DFT results

Within PET-OMat-S (machine-learned potential), HfZrTi<sub>2</sub>O<sub>8</sub> (C222) (-0.75% biaxial strain in the (001) plane) is found to have a strain energy E<sub>s</sub> of 0.882 meV atom⁻¹ and an average in-plane stress (tensile positive) of -1.450 GPa.
GaAl<sub>2</sub>N<sub>2</sub>As (Imm2) was studied in r2SCAN, where its electronic DOS in a window of about ±0.2 eV centered on the Fermi energy equals 0.052 states/eV per atom.
Within PBEsol, Fe<sub>3</sub>Pt<sub>2</sub>Pd<sub>3</sub>Cu<sub>4</sub> (P2/m) (remark: not the ground state) is found to have a ρ<sub>calc</sub> of 11.99 g/cc, an average nearest-neighbor distance ⟨d<sub>NN</sub>⟩ of 2.574 Å, a unit cell dimension a of 5.341 Å, a b-axis length of 3.649 Å, a c-axis length of 8.338 Å and an angle between the a and c axes of the conventional cell of 105.5 deg.
Within LAK, ordered Ta<sub>0.75</sub>Nb<sub>0.25</sub>Ni<sub>2</sub> (P3m1) is found to have an electronic DOS in a window of about ±0.4 eV centered on the Fermi energy of 1.187 states/eV per atom.
CdSe (F-43m) (on the lattice of CdS) was studied in PBEsol (remark: doubtful), where its orientationally averaged electronic relative permittivity ε<sub>r</sub>,∞ equals 8.104 and its static refractive index n(0) averaged over directions equals 2.847. As measured, unstrained CdSe (wurtzite, P63mc) has an electronic permittivity of 6.1 (directional average) and a refractive index of 2.57 (single crystal).
Within SevenNet-0 (machine-learned potential), Hf<sub>3</sub>Co<sub>4</sub>Ni<sub>2</sub>Si<sub>6</sub> (F222) (-0.5% biaxial strain in the (001) plane) is found to have a strain energy E<sub>s</sub> of 0.534 meV atom⁻¹ and an average in-plane stress (tensile positive) of -1.269 GPa.
Within PBE, VTaO4 (Cmmm) is found to have a maximum first-shell V–neighbour separation r<sub>max</sub> of 2.052 Å.
Within HSE06@PBE, chalcopyrite BeSiAs<sub>2</sub> is found to have a theoretical electronic band gap of 1.7 eV.
Within PBEsol, PbGeCSi (Pm) (+1.5% biaxial strain in the (001) plane) is found to have a cell volume per atom of 22 Å³ per atom.
Within PET-OMat-S (machine-learned potential), MgZrHg<sub>6</sub> (P-6m2) is found to have a Voigt–Reuss–Hill shear modulus of 8.56 GPa, an isotropic Young's modulus in the Voigt–Reuss–Hill (VRH) scheme of 24.48 GPa, an elastic tensor component C<sub>11</sub> of 64.03 GPa, an elastic tensor component C<sub>12</sub> of 59.76 GPa, an elastic tensor component C<sub>13</sub> of 43.77 GPa and an elastic tensor component C<sub>33</sub> of 112.1 GPa.
HfSi<sub>5</sub>C<sub>6</sub> (P3m1) was studied in GFN1-xTB (tight binding), where its lowest Γ-point phonon frequency excluding acoustic modes (imaginary reported as negative) equals 47.47 1/cm.
KLaHf2O6 (Pmm2) was studied in SevenNet-l3i5 (machine-learned potential) (remark: without LO-TO splitting), where its highest optical phonon frequency at Γ equals 740 1/cm.
Within r2SCAN+rVV10, NbWS<sub>3</sub>Te (Pm) (+1% biaxial strain in the (001) plane) (remark: doubtful) is found to have an electronic DOS in a window of about ±0.4 eV centered on the Fermi energy of 0.444 states/eV per atom.
In<sub>8</sub>Te<sub>3</sub>Se<sub>3</sub>S<sub>2</sub> (Pm) was studied in PBE+D3 (remark: doubtful: it includes the strain energy of another functional's geometry), where its formation energy per atom equals -0.5 eV/atom.
Within PBE, InNaO (P4/mmm) is found to have a ρ<sub>calc</sub> of 4.851 g/cc, an average nearest-neighbor distance ⟨d<sub>NN</sub>⟩ of 2.306 Å, a unit cell dimension a of 3.421 Å, a c-axis length of 4.498 Å and a mean Na-site bond distance (CN = 2) of 2.419 Å.
Within LDA, a sheet of ZrSSe (on the lattice of SnSSe) is found to have a m<sub>h</sub>* (harmonic average over directions) of 0.190 m_0.
Within PBEsol, MgAg6 (I4/mmm) (-0.5% uniaxial strain along [100]) is found to have an electronic DOS in a window of about ±0.2 eV centered on the Fermi energy of 0.281 states/eV per atom, a strain energy E<sub>s</sub> of 0.035 meV atom⁻¹ and a uniaxial tensile stress (negative in compression) of -0.280 GPa.
PbHgS<sub>2</sub> (R3m) was studied in HSE06@PBE, where its theoretical min. direct gap equals 1.758 eV.
Within rSCAN, Cu<sub>3</sub>Sn (P6<sub>3</sub>/mmc) (remark: doubtful) is found to have an electronic DOS in a window of about ±0.2 eV centered on the Fermi energy of 0.279 states/eV per atom.
ordered Sn<sub>0.375</sub>Si<sub>0.625</sub> (C2/c) was studied in GFN1-xTB (tight binding), where its lowest Γ-point phonon frequency excluding acoustic modes (imaginary reported as negative) equals 36.77 1/cm.
Within PBE, LiOsO<sub>3</sub> (R-3c) (+1.5% biaxial strain in the (0001) plane) is found to have an electronic DOS in a window of about ±0.2 eV centered on the Fermi energy of 0.536 states/eV per atom, a strain energy E<sub>s</sub> of 3.597 meV atom⁻¹ and an average in-plane stress (tensile positive) of 4.077 GPa.
Within PBEsol, AgCrSe<sub>2</sub> (R3m) (spins alternating (0001) planes) is found to have a largest atomic spin magnetic moment of 2.915 μB and a ΔE vs. ferromagnetic start of -1.53 meV per Cr atom. When AgCrSe2 (R3m) is measured, the ordered moment is 2.53 μB (for Cr, at 1.5 K, by neutron diffraction, on a powder).
Within PBEsol, ZrBeSi (P6<sub>3</sub>/mmc) (-3% biaxial strain in the (11-20) plane) is found to have a strain energy E<sub>s</sub> of 29.41 meV atom⁻¹ and an average in-plane stress (tensile positive) of -11.49 GPa.
Hf<sub>4</sub>PtSi<sub>3</sub> (Pm) was studied in MACE-MPA-0 (machine-learned potential), where its lowest Γ-point phonon frequency excluding acoustic modes (imaginary reported as negative) equals 78.54 1/cm.
Within vdW-DF-cx, LaGe<sub>2</sub> (I4/mmm) is found to have an electronic DOS in a window of about ±0.2 eV centered on the Fermi energy of 0.507 states/eV per atom and an average v<sub>F</sub> of 6.253 10⁵ m/s.
CuAu-ordered GaP<sub>0.5</sub>As<sub>0.5</sub> (P-4m2) was studied in PBEsol, where its cell volume per atom equals 21 Å³ per atom.
Within PET-OMat-S (machine-learned potential), ScInAlN<sub>3</sub> (P3m1) is found to have a lowest Γ-point phonon frequency excluding acoustic modes (imaginary reported as negative) of 124.5 1/cm.
Within rev-vdW-DF2, MgCuSe<sub>2</sub> (P4mm) is found to have a ρ<sub>calc</sub> of 4.409 g/cc, an average nearest-neighbor distance ⟨d<sub>NN</sub>⟩ of 2.518 Å, a unit cell dimension a of 4.914 Å, a c-axis length of 11.50 Å and a mean Se-site bond distance (CN = 4) of 2.548 Å.
Within PBEsol, rock-salt GaN (Fm-3m) is found to have a cell volume per atom of 9 Å³ per atom. Experiment gives GaN (P63mc) a volume of 11.52 Å³/atom (diffraction).
MnFe<sub>7</sub>B<sub>4</sub> (Cmm2) was studied in MACE-MPA-0 (machine-learned potential), where its lowest Γ-point phonon frequency excluding acoustic modes (imaginary reported as negative) equals 58.80 1/cm.
Within r2SCAN, YGa3N4 (Pm-3m) is found to have a Voigt–Reuss–Hill shear modulus of 119.2 GPa, an isotropic Young's modulus in the Voigt–Reuss–Hill (VRH) scheme of 295.9 GPa, an elastic tensor component C<sub>11</sub> of 294.7 GPa, an elastic tensor component C<sub>12</sub> of 138.4 GPa and an elastic tensor component C<sub>44</sub> of 158.1 GPa.
Within r2SCAN, GaTa (P6<sub>3</sub>/mmc) (remark: doubtful) is found to have an electronic DOS in a window of about ±0.2 eV centered on the Fermi energy of 0.224 states/eV per atom.